As measured, MgTa2O6 (P42/mnm) has an optical gap of 4.28 eV (at an unstated temperature, from the absorption edge in transmission, on a single crystal).
Q: What does DFT (PBEsol) give for trirutile magnesium ditantalate?
A: The calculated widest gap near the Fermi level is 2.874 eV and the calculated gap between filled and empty levels is 2.874 eV.

Q: What does r2SCAN meta-GGA give for an O3-sodium cobalt oxide(11-20) slab (d_slab = 5.8 Å) (remark: doubtful: the run may have ended in a false, metastable or unconverged electronic or spin state)?
A: The surface energy is 1.90 J/m².

Task: estimate the HSE06 hybrid DFT result for the (100) surface of Sc2ZrO in Cmmm (7.2 Å film) (remark: doubtful: it includes the strain energy of another functional's geometry).
Answer: surface energy 1.25 J/m²

Task: estimate the DFT (PBEsol) result for an AlFeMn(110) slab in P4/nmm (d_slab = 7.9 Å).
Answer: density of states within about 0.2 eV of the Fermi level 0.795 states/eV per atom, spin polarisation near the Fermi level 15.79 % and largest spin moment on one atom 2.134 μB

Task: estimate the r2SCAN meta-GGA result for a neutral P vacancy (next to 3 Hf and 6 Os) in HfOsP in P31m (27-atom cell).
Answer: density of states within about 0.4 eV of the Fermi level 0.332 states/eV per atom

Experimentally, undoped ScCuO2 (3-layer polytype, R-3m) has an optical gap of 3.88 eV (powder, UV-vis absorption spectra).
Task: estimate the AM05 result for Se substituting for Cu in delafossite ScCuO2 in R-3m (1 in 7).
Answer: calculated widest gap near the Fermi level 1.827 eV and calculated gap between filled and empty levels 0.000 eV

Q: What does HSE06 hybrid DFT give for Y2Ge2Bi in P4/mbm?
A: The density of states within about 0.4 eV of the Fermi level is 0.441 states/eV per atom.

Q: What does r2SCAN+SOC give for a NbYSi(100) slab in I4/mmm (d_slab = 7.9 Å)?
A: The work function is 3.53 eV.

Q: What does DFT (PBEsol) give for Sn3AlZn4Sr2 in P-4m2 (remark: doubtful)?
A: The density of states within about 0.4 eV of the Fermi level is 0.224 states/eV per atom.

Task: estimate the GAM result for a Sn-on-Co substitution in double perovskite NbCoSr2O6 in Fm-3m (1 out of 4).
Answer: largest spin moment on one atom 2.831 μB

Task: estimate the HSEsol result for a CdMgSe2(11-20) slab in R-3m (d_slab = 3.9 Å).
Answer: ionization potential 5.98 eV

Task: estimate the DFT (PBEsol) result for Sc3Ru2Al in P4/mmm.
Answer: density of states within about 0.2 eV of the Fermi level 0.503 states/eV per atom

Task: estimate the optB88-vdW result for an In4AgZr5(101) slab in P4/mmm (d_slab = 9.2 Å).
Answer: density of states within about 0.2 eV of the Fermi level 0.906 states/eV per atom

Q: What does DFT (PBEsol) give for Li8Ca2As3P in Pm (remark: doubtful)?
A: The mean electron mass is 0.39 electron masses.

Q: What does SOGGA give for a neutral In vacancy (12-fold site) in BaPt4In6 in P-6m2 (33-atom cell, from the pure elements) (remark: doubtful: it includes the strain energy of another functional's geometry)?
A: The defect formation energy is 2.07 eV.

Q: What does optPBE-vdW give for a neutral O vacancy (site 3 of 4) in Cu2As2O7 in C2/c (44-atom cell) (remark: not the ground state; doubtful: the moment doesn't fit the electron count, so bands are partly filled on this k-mesh)?
A: The net spin moment of the cell is 7.379 μB and the largest spin moment on one atom is 0.618 μB.